{"formula": "Cu₃P₂", "sg": "#115", "xc": "PBEsol", "lowest optical phonon frequency at Γ (imaginary shown as negative) [cm⁻¹]": 74.00}
{"formula": "Sb2SSeTe", "sg": "P21/m", "xc": "LDA", "remark": "doubtful: it includes the strain energy of another functional's geometry", "ΔHf [eV per atom]": -0.2}
{"formula": "Cs₂Au₂Se₃S", "sg": "#38", "xc": "HLE17", "electron band mass [m0]": 0.80}
{"formula": "AuAg", "sg": "#51", "xc": "r2SCAN+rVV10", "DOS near EF (about ±0.4 eV) [states/eV per atom]": 0.273}
{"formula": "CdSc₂SeTe₃", "sg": "#1", "xc": "PET-OMat-S (machine-learned potential)", "volume [Å³/atom]": 36}
{"formula": "InGaP₂", "sg": "#160", "case": "same cell size and shape as InGaAs₂", "xc": "TASK", "calculated energy gap [eV]": 1.2, "experiment": "unstrained In0.5Ga0.5P (alloy): band gap = 1.99 eV (13 K, direct)"}
{"formula": "PbSc2RuO6", "sg": "R3", "xc": "PBEsol", "elastic modulus C13 [GPa]": 113.5, "elastic modulus C33 [GPa]": 188.5, "elastic modulus C44 [GPa]": 52.94, "Voigt-Reuss-Hill Poisson ratio ν_VRH": 0.348, "longitudinal wave velocity of the polycrystalline aggregate [km s⁻¹]": 5.814, "S-wave velocity of the polycrystalline material [km s⁻¹]": 2.804}
{"formula": "Sc₃Rh₂In₃", "sg": "#189", "xc": "HSE12s", "calculated energy gap [eV]": 0.0}
{"formula": "SiS₂", "sg": "#154", "case": "pressure: 1.5 GPa", "xc": "LDA", "remark": "without LO-TO splitting", "ω_max(Γ) [cm⁻¹]": 547, "experiment": "SiS2 (bulk chain structure of edge-sharing tetrahedra, Ibam) at ambient pressure: highest zone-centre phonon = 630 cm⁻¹ (Raman)"}
{"formula": "AlB2-type BaGa₂", "xc": "r2SCAN", "DOS near EF (about ±0.2 eV) [states/eV per atom]": 0.559, "mean Fermi speed [10⁵ m/s]": 3.373}
{"formula": "Rb2AgAlBr6", "sg": "Fm-3m", "xc": "PBEsol+D3(BJ)", "ΔHf [eV per atom]": -1.6}
{"formula": "YTeBr", "sg": "#59", "xc": "SOGGA11", "remark": "doubtful", "hole conductivity effective mass (directional harmonic mean) [m0]": 0.506}